DFT results

With PBE, we obtain for the (100) surface of LaTi2TaO8 (space group I-4m2) (3.5 Å film) a mean distance to the nearest neighbour of 1.862 Å, a distance between the film's outermost nuclei of 2.610 Å and a shortest distance between two atoms of 1.766 Å.

With LDA, we obtain for a two-dimensional (2D) nanosheet of r-BN (thickness of 3 layers) a calculated band gap of 4.1 eV. Measurements on BN (R3m) find an optical gap of 6.15 eV (film, 1 layer, 4 K, deep-UV reflectance contrast).

With PBE, we obtain for Na3Ag2F5(010) (space group Immm, #71) (7.3 Å thick layer) a mean distance to the nearest neighbour of 2.385 Å, a distance between the film's outermost nuclei of 5.038 Å and a shortest distance between two atoms of 2.319 Å.

With LDA, we obtain for aluminum-site zinc (Zn_Al) (site 2 of 4) in ordered AlAs0.875Sb0.125 (space group C2, #5) (substitution level 1/16) (remark: doubtful: it includes the strain energy of another functional's geometry) a substitution energy of 1.2 eV.